Q: What does PET-OMat-S (machine-learned potential) give for SrPbS2 [P4/mmm, no. 123]?
A: The volume is 27 Å3/atom.

Q: What does PET-MAD-S 1.6 (machine-learned potential) give for In2Al5As5Bi2 [R3m, no. 160]?
A: The volume is 27 Å3/atom.

Q: What does SCAN+rVV10 give for W2Al [I4/mcm, no. 140]?
A: The volume is 15 Å3/atom.

Q: What does HISS give for tetragonal AgInS2 (+1% axial strain in the [100] direction)?
A: The volume is 25 Å3/atom.
In experiments on unstrained AgInS2 (I-42d), the volume is 24.16 Å³/atom (diffraction).

Q: What does HISS give for CdZn2S2Se [C222]?
A: The volume is 20 Å3/atom.

Q: What does SevenNet-0 (machine-learned potential) give for Y4GaN5 [Immm, no. 71]?
A: The volume is 14 Å3/atom.

Task: estimate the r2SCAN+rVV10 result for HfSn2S6 [R-3] (at 1.5 GPa).
Answer: volume 22 Å3/atom

Q: What does PET-OMAD-S (machine-learned potential) give for TlSe-type InGaTe2 [I4/mcm]?
A: The volume is 28 Å3/atom.

Task: estimate the r2SCAN+D3(BJ) result for ScGa2 [Cmcm, no. 63].
Answer: volume 18 Å3/atom
Experimentally, ScGa2 (Imma) has a volume of 18.06 Å³/atom (diffraction).

Task: estimate the PBEsol result for W2C [R-3m, no. 166].
Answer: volume 12 Å3/atom

Q: What does OFR2 give for PdCu4 [I4/m] (+2.25% uniaxial strain along [001])?
A: The volume is 12 Å3/atom.
When unstrained PdCu4 (P42/m) is measured, the volume is 12.44 Å³/atom (diffraction).

Q: What does PBEsol give for PbGe [P3m1]?
A: The volume is 31 Å3/atom.

Q: What does SevenNet-0 (machine-learned potential) give for HgZn4S5 [I-4] (+0.8% biaxial strain in the (001) plane)?
A: The volume is 22 Å3/atom.

Q: What does LDA give for Bi2Sb2SeSTe4 [P2/m]?
A: The volume is 30 Å3/atom.

Q: What does rVV10 give for MoWOF8 [Cm]?
A: The volume is 15 Å3/atom.

Task: estimate the HSE06 result for Sc2AuGa3 [P3m1].
Answer: volume 18 Å3/atom